First-principles data

| crystal | space group | case | theory | average volume per atom [Å3/atom] | experiment |
|---|---|---|---|---|---|
| triclinic TaVSe$_{5}$ | No. 2 | - | DFT (PBEsol) | 21.1 | - |
| trigonal RhTeBr | No. 156 | - | rev-vdW-DF2 | 24.9 | - |
| triclinic C$_{2}$Cl$_{16}$Si$_{6}$ | No. 2 | under 4.5 GPa | r²SCAN+D3(BJ)-ATM | 20.4 | - |
| Zr2IrRh3 | R-3m | - | DFT (PBEsol) | 16.2 | - |
| monoclinic PdPtBi$_{2}$O$_{8}$ | No. 10 | -1% isotropic strain within the (100) plane | PET-OMAD-S (machine-learned potential) | 12.8 | - |
| orthorhombic Sb$_{3}$NbO$_{7}$ | No. 20 | - | DFT (PBEsol) | 14.0 | - |
| rhombohedral Au$_{3}$CuSn$_{3}$ | No. 148 | - | PET-OMat-S (machine-learned potential) | 23.0 | - |
| hexagonal NbNi$_{2}$ | No. 194 | - | DFT (PBEsol) | 12.5 | - |
| LaZnAl2Ga | I4mm | - | r²SCAN-L | 19.8 | - |
| trigonal SrScAg$_{2}$Ga$_{2}$ | No. 164 | [0001] axis strained uniaxially by +2.25% | TPSS | 22.5 | - |
| wurtzite zinc telluride | - | - | MACE-MPA-0 (machine-learned potential) | 29.9 | volume = 27.59 Å³/atom (diffraction) |
| orthorhombic NbPd$_{2}$ | No. 71 | -1.2% isotropic strain within the (001) plane | PET-OMat-S (machine-learned potential) | 15.8 | - |
| tetragonal Ta$_{2}$Ir$_{5}$RuSi$_{4}$ | No. 139 | - | r2SCAN meta-GGA | 13.8 | - |
| TaAl | P4/mmm | - | PET-OMat-S (machine-learned potential) | 16.8 | - |
| orthorhombic FeRhIr$_{4}$ | No. 38 | - | DFT (PBEsol) | 13.5 | - |
| monoclinic Mo$_{3}$TaS$_{7}$Te | No. 6 | - | rev-vdW-DF2 | 19.1 | - |
| tetragonal Ga$_{2}$SbBi | No. 115 | - | PET-OMAD-S (machine-learned potential) | 30.0 | - |
| TiNi5 | Cmmm | +1.5% biaxial strain in the (001) plane | r2SCAN meta-GGA | 11.2 | - |
| MnAu2 | I4/mmm | - | MS-B86bl | 16.4 | - |
| Y2NbCu6 | P6/mmm | - | r²SCAN+D3(BJ)-ATM+SOC | 15.7 | - |
| A15 V$_{3}$Ir | - | - | MACE-MPA-0 (machine-learned potential) | 13.4 | volume = 13.70 Å³/atom (diffraction) |
| tetragonal Cs$_{5}$AuO$_{2}$Te | No. 123 | [001] axis strained uniaxially by -1.5% | SevenNet-l3i5 (machine-learned potential) | 40.2 | - |
| BaAs2O6 | C2/c | - | SevenNet-0+D3(BJ) (machine-learned potential) | 14.3 | - |
| orthorhombic Co$_{2}$NiCuAl$_{4}$ | No. 38 | - | HSE06 hybrid DFT | 11.7 | - |
| orthorhombic Zr$_{2}$MnCu | No. 71 | - | MACE-MPA-0 (machine-learned potential) | 17.0 | - |
| PuSb | Fm-3m | - | TM | 29.2 | volume = 30.39 Å³/atom (diffraction) |
| tetragonal TaVCo | No. 125 | - | MACE-MPA-0 (machine-learned potential) | 14.1 | - |
| monoclinic Sr$_{2}$SnF$_{8}$ | No. 12 | - | DFT (PBEsol) | 15.7 | - |
| TaNbAs2 | Imm2 | +2.4% biaxial strain in the (001) plane | DFT-LDA | 17.3 | - |
| monoclinic HfMoSn$_{2}$S$_{8}$ | No. 12 | - | PET-OMAD-S (machine-learned potential) | 22.3 | - |
| orthorhombic Ag$_{2}$GeSTe$_{2}$ | No. 36 | [100] axis strained uniaxially by +1.6% | r2SCAN meta-GGA | 28.0 | - |
| trigonal VWZn | No. 156 | +1% isotropic strain within the (11$\bar{2}$0) plane | SevenNet-0 (machine-learned potential) | 14.8 | - |